Calculated properties

hexagonal GaNaS2 (P-6m2, No. 187) | r²SCAN+D3(BJ) | volume: 24.3 Å³ per atom
monoclinic SnO2 (C2, No. 5) | DFT-LDA | volume: 26.5 Å³ per atom [lab value: SnO2 (P42/mnm): volume = 11.91 Å³/atom (diffraction)]
SrRuO3 (Imma), -0.75% biaxial strain in the (001) plane | PET-OMat-S (machine-learned potential) | volume: 12.3 Å³ per atom [lab value: unstrained SrRuO3 (Pnma): volume = 12.08 Å³/atom (diffraction)]
tetragonal TaScO4 (P-4m2, No. 115) | r2SCAN meta-GGA | volume: 10.6 Å³ per atom
monoclinic Ni3TaGeSi3 (Pm, No. 6) | r2SCAN meta-GGA | volume: 13.3 Å³ per atom
K2Sr8Si3S5 (Fmm2), at 1.5 GPa | r2SCAN meta-GGA | volume: 28.5 Å³ per atom
rhombohedral CoIr (R-3m, No. 166), (0001) in-plane biaxial strain of -1.5% | DFT (PBE) (remark: not the ground state) | volume: 12.6 Å³ per atom
Hg2O (Pn-3m), at 0.5 GPa | r2SCAN meta-GGA | volume: 23.1 Å³ per atom
hexagonal Co6NbTa (P-6m2, No. 187), (0001) in-plane biaxial strain of +1.2% | PET-MAD-S 1.6 (machine-learned potential) | volume: 11.9 Å³ per atom
trigonal Zn2MgO3 (P-3m1, No. 164) | SevenNet-0 (machine-learned potential) | volume: 10.0 Å³ per atom
rhombohedral Cd2RbKO3 (R-3m, No. 166), under 3 GPa pressure | r2SCAN meta-GGA | volume: 22.7 Å³ per atom
hexagonal WSSe (P-6m2, No. 187) | PBE+D3(BJ) | volume: 18.6 Å³ per atom